Calculated properties

Crystal; Space group; System; Theory; Remark; Result; expt.
HfGeO4; P2/c; (001) surface, 9.9 Å film; WC; -; calculated E_g (direct) 2.532 eV; -
MoSSe; #8; -; HSE06@PBE; -; calculated E_g (direct) 1.880 eV; -
cuprite (Cu2O); -; neutral O-site vacancy (V(O)), 24-atom cell; HSE06 hybrid DFT; -; "calculated width of the largest electronic gap close to E_F 2.244 eV; calculated ε(lowest unoccupied) − ε(highest occupied) 2.244 eV"; undoped Cu2O (cuprite, Pn-3m): band gap = 2.06 eV
Ag; -; (001) film, about 10 Å thick, with Ir for the outermost Ag; RPBE; -; E_vac − E_F 5.44 eV; -
(010)-oriented ordered Sn0.5Ge0.5O2 surface; #14; 5.0 Å film; GGA-PBE; -; "nearest-neighbor distance averaged over all atoms 1.860 angstrom; slab thickness between the outermost nuclei 4.399 angstrom; min. internuclear distance 1.786 angstrom"; -
(001)-oriented RuCo4 surface; #12; 15.8 Å film; r2SCAN meta-GGA; -; magnetic moment per atom 1.64 μB per atom; -
cubic CdSe; #216; -; GGA-PBEsol; -; atomic volume 28.2 Å^3/atom; CdSe (P63mc): volume = 28.05 Å³/atom (diffraction)
ordered NiSn0.25Si0.75; #25; -; WC; -; DOS within ~0.4 eV of E_F 0.332 states/eV per atom; -
(11-20)-oriented SrZn2AsSb surface; #156; 8.7 Å film; r2SCAN meta-GGA; -; valence band maximum below the vacuum level 3.99 eV; -
α-Sn; Fd-3m; (110) surface, 9.2 Å film, hydrogen-capped; PET-OMAD-S (machine-learned potential); -; E_surf with the bulk solid and H2 molecules as reference states 0.497 J/m^2; -
ordered BiTa1.5Nb0.5Ge2Sb; #107; -; GGA-PBE; doubtful: it includes the strain energy of another functional's geometry; E_mix (ref. BiNb2Ge2Sb and BiTa2Ge2Sb, both P4mm) -2.898 meV per atom; -
Si2GeSn; P3m1; neutral H interstitial, 36-atom cell, from the pure elements; r2SCAN meta-GGA; doubtful: it includes the strain energy of another functional's geometry; formation energy E_f 1.08 eV; -
(010)-oriented Ta2NbC3 surface; #71; 9.0 Å film; GGA-PBE; -; E_vac − E_F 3.51 eV; -
Mg3Zn3Te5Se; #157; -; PET-OMat-S+D3(BJ) (machine-learned potential); -; "speed of sound (shear waves, polycrystal) 1.809 km s⁻¹; Debye temperature Θ_D from the average sound velocity 195.8 K"; -
CrB; -; (001) film, about 9 Å thick, with Mo for the outermost Cr; optB86b-vdW; -; DOS within ~0.2 eV of E_F 0.771 states/eV per atom; -
GeBiSbTe4; -; Te-site As (As(Te)) (next to 3 Bi and 3 Sb) in a sheet, 25% As; HSE06 hybrid DFT; doubtful; "cell spin magnetic moment 0.124 μ_B; largest on-site spin moment 0.027 μ_B"; -